Task: estimate the r2SCAN-L result for Hf4N3 (hafnium nitride) [R-3m].
Answer: calculated band gap 0.00 eV

Q: What does PBEsol give for MnPdN2 (manganese palladium nitride) [I-42d]?
A: The density of states within about 0.2 eV of the Fermi level is 0.738 states/eV per atom.

Task: estimate the PBEsol result for Ta3Pd [Cmmm] (at 4 GPa).
Answer: density of states within about 0.2 eV of the Fermi level 0.909 states/eV per atom and mean Fermi velocity 4.212 10⁵ m/s

Q: What does r2SCAN+rVV10 give for BiCrI6 (bismuth chromium iodide) [C2]?
A: The largest spin moment on one atom is 3.165 μB.

Task: estimate the HSE06 result for BaPb2Te3 (barium lead telluride) [P-3m1].
Answer: formation energy -0.97 eV/atom

Task: estimate the HSE06 result for barium hexafluoronickelate(IV) (BaNiF6) [R-3m].
Answer: calculated smallest direct gap 3.972 eV and hole mass (harmonic mean over directions) 3.353 m_e

Q: What does PBEsol give for intermetallic SrAg3 [R-3m]?
A: The calculated band gap is 0.00 eV.

Task: estimate the r2SCAN result for intermetallic Fe4CoSn2 [R-3m] (3 GPa).
Answer: change in volume -2.090 %

Q: What does HSE12s give for Fe6Cu3PdNi2 [P4/mmm]?
A: The calculated band gap is 0.00 eV.

Task: estimate the MS-PBEl result for intermetallic Fe3Sn [P63/mmc].
Answer: density of states within about 0.2 eV of the Fermi level 0.559 states/eV per atom, spin polarisation near the Fermi level -5.99 % and largest spin moment on one atom 2.412 μB
In experiments on it, the ordered moment is 2.27 μB (single crystal, for Fe, 2 K, SQUID saturation magnetisation per Fe).

Task: estimate the r2SCAN result for intermetallic NiAu2 [C2/m] (4 GPa).
Answer: density of states within about 0.2 eV of the Fermi level 0.565 states/eV per atom, spin polarisation near the Fermi level -48.62 % and largest spin moment on one atom 0.637 μB

Q: What does LDA give for UNI [P4/nmm]?
A: The net magnetic moment is 0.67 μB/atom.

Q: What does PBEsol give for tungsten trioxide (WO3) [Pbcn] (remark: doubtful: the result may have an error that comes from the set-up or the analysis)?
A: The mean electron effective mass is 0.36 m_e.
In the lab, WO3 (P21/c) shows an electron mass of 0.9 m_e (298 K, approximate value).

Task: estimate the rVV10 result for intermetallic FePd3 [P4/mmm].
Answer: net magnetic moment 0.00 μB/atom
Experimentally, FePd3 (Cu3Au type (L1_2), Pm-3m) has a saturation moment per atom of 0.975 μB.

Q: What does SevenNet-0 (machine-learned potential) give for ordered Cs0.5Na0.5BiTi2O6 [Amm2]?
A: The lowest optical phonon at the zone centre (negative if imaginary) is 35.69 cm⁻¹.

Q: What does r2SCAN give for K4Li2AlGaP4 [I222] (at 6 GPa)?
A: The volume is 20.1 Å³/atom.

Task: estimate the r2SCAN result for intermetallic CoNi4Al5 [P3m1].
Answer: density of states within about 0.2 eV of the Fermi level 0.571 states/eV per atom, spin polarisation near the Fermi level -27.05 % and largest spin moment on one atom 1.568 μB

Task: estimate the rVV10 result for C20H8N2S4 [P21] (1.5 GPa).
Answer: lowest optical phonon at the zone centre (negative if imaginary) 12.32 cm⁻¹

Task: estimate the PBEsol result for ordered Cd0.4Hg0.6Se0.4Te0.2S0.4 [Pm].
Answer: volume 28.3 Å³/atom

Task: estimate the r2SCAN result for ordered HfSTe0.5Se0.5 [Imm2].
Answer: density of states within about 0.4 eV of the Fermi level 0.067 states/eV per atom

Task: estimate the r2SCAN result for Pd3O8 (palladium oxide) [R-3].
Answer: volume 11.0 Å³/atom

Q: What does EV93 give for LaAlF6 [Fm-3m] (remark: doubtful)?
A: The hole mass (harmonic mean over directions) is 5.827 m_e.

Task: estimate the optB88-vdW result for MgCu2F12 (magnesium copper fluoride) [P-4m2] (1 GPa).
Answer: calculated smallest direct gap 0.223 eV

Task: estimate the BEEF-vdW result for Ti7Ni [I4/mmm].
Answer: volume 16.2 Å³/atom